KMgCuS2 (P2/c), at 4.5 GPa
functional: r2SCAN
atomic volume: 20 Å^3/atom

scandium antimonide (ScSb) (P63/mmc)
functional: PET-OMAD-S (machine-learned potential)
atomic volume: 30 Å^3/atom
experiment: ScSb (Fm-3m): volume 25.05 Å³/atom (diffraction)

Na2SnTeO6 (R3), +2% uniaxial strain along [0001]
functional: r2SCAN+D3(BJ)-ATM
lowest zone-center optical phonon frequency (negative if imaginary): 144.6 1/cm
ε_∞ (isotropic average): 3.071
orientationally averaged refractive index in the long-wavelength limit: 1.752
n_e − n_o: -0.194

magnesium zinc oxide Mg3ZnO4 (P4/nmm), -1.5% biaxial strain in the (001) plane
functional: r2SCAN
atomic volume: 9 Å^3/atom